According to PBEsol, Mn2NiS2Se (P3m1) (remark: doubtful) has a density of states within about 0.2 eV of the Fermi energy of 0.532 states/eV per atom, a DOS spin polarization near EF of 26.53 % and a largest atomic spin magnetic moment of 3.735 μ_B.

According to PBE+D3(BJ), Ta3WS8 (Imm2, no. 44) has a mass per unit volume of 7.510 g/cm³, a mean nearest-neighbour (NN) spacing of 2.443 angstrom, an a of 3.266 angstrom, a b-axis lattice constant of 23.47 angstrom, a unit cell dimension c of 5.671 angstrom and a ⟨dNN⟩ (W site, 6-fold coordination) of 2.425 angstrom.

According to GLLB-SC, cubic boron monophosphide (-1% axial strain in the [111] direction) has a theoretical E_gap of 1.70 eV. When unstrained BP (F-43m) is measured, the band gap is 2.0 eV (300 K).

According to r²SCAN, a 2D sheet of Pb4SSeTe2 (remark: doubtful) has a hole conductivity effective mass (directional harmonic mean) of 0.176 m₀.

According to HSE03, Ga5Al2PAs6 (R3m, no. 160) has a theoretical E_gap of 1.59 eV.

At the MACE-MPA-0 (machine-learned potential) level, Li6BiSbO8 (P2, no. 3) shows an average volume per atom of 10.3 Å³/atom.

At the optB86b-vdW level, CsO (Immm) shows a hole conductivity effective mass (directional harmonic mean) of 1.835 m₀.

At the HSE06@PBE level, Zn4TeSe3 (P-43m, no. 215) shows a theoretical E_gap of 1.83 eV.

At the PBEsol level, CrAuO2 (R-3m, no. 166) (at 10 GPa) shows a theoretical E_gap of 0.30 eV.

At the PBEsol level, stannic oxide (SnO2) (Pccn, no. 56) shows an average volume per atom of 18.1 Å³/atom. Experiment gives SnO2 (P42/mnm) a volume of 11.97 Å³/atom (diffraction).

According to PET-OMAD-S (machine-learned potential), TaNbW2 (C2/m, no. 12) (67% unlike-species pairs, C2/m ordering) has a G_Hill of 69.05 GPa, an aggregate Young's modulus Y (VRH) of 187.7 GPa, a frequency of the highest optical mode at Γ in the computed cell of 230.2 1/cm, a total-energy difference E − E(ordered P2/m) of -7.013 meV atom⁻¹, a νH of 0.359 and a longitudinal wave velocity of the polycrystalline aggregate of 4.417 km/s.

At the PET-OMat-S (machine-learned potential) level, ZrPd6Ge3Si3 (P-6m2, no. 187) shows an average volume per atom of 16.2 Å³/atom.